First-principles data

Task: estimate the PBEsol result for the (100) face of RuIr2Si6 [I4/mmm, #139] (7.9 Å slab).
Answer: electronic DOS in a window of about ±0.2 eV centered on the Fermi energy 0.429 states/eV per atom

Q: What does PBEsol give for the (10-10) face of wurtzite InSb [P6_3mc, #186] (4.0 Å slab)?
A: The surface energy γ is 0.4 J/m^2.

Q: What does SevenNet-l3i5 (machine-learned potential) give for ScYO3 [C2/m]?
A: The V/N is 14 A^3/atom.

Q: What does RPBE give for the (110) face of zinc blende CdSe (12.9 Å slab)?
A: The conduction band minimum below the vacuum level is 4.2 eV.
As measured, CdSe (wurtzite, P63mc) has an electron affinity of 4.95 eV (300 K).

Task: estimate the PBE result for Cd2Zn6SeS5Te2 [Cmm2, #35].
Answer: E_f -0.6 eV/atom

Q: What does r2SCAN give for the (0001) surface of alpha-Ti [P63/mmc] (7.0 Å film)?
A: The calculated energy band gap is 0.0 eV.
As measured, bulk Ti (P63/mmc) has a band gap of 0 eV (a metal, no gap).

Q: What does PET-OMAD-S+D3(BJ) (machine-learned potential) give for an ultrathin sheet of β-GaSe (2-layer)?
A: The energy of cleavage is 0.5 J/m^2.

Task: estimate the PBEsol result for ZrTiSi4 [F222].
Answer: V/N 15 A^3/atom

Q: What does PBEsol+D3(BJ) give for an ultrathin sheet of rhombohedral BiI3 (3-layer)?
A: The ionization energy is 6.4 eV.
In the lab, BiI3 (R-3) shows an ionisation energy of 6 eV (film, ultraviolet photoelectron spectroscopy).

Q: What does PBE give for the (11-20) face of HfMoN2 [P-6m2, #187] (7.3 Å slab) (remark: doubtful: it includes the strain energy of another functional's geometry)?
A: The surface energy γ is 2.2 J/m^2.

Q: What does PBEsol give for the (10-10) face of In3AsSb2 [P-3m1, #164] (14.2 Å slab)?
A: The surface energy γ is 0.6 J/m^2.

Q: What does r2SCAN give for a substitutional Ge impurity at the P site (site 3 of 3) in Ga4Al2P3As3 [P3m1, #156] (substitution level 1/9)?
A: The energy of substitution is 1.9 eV.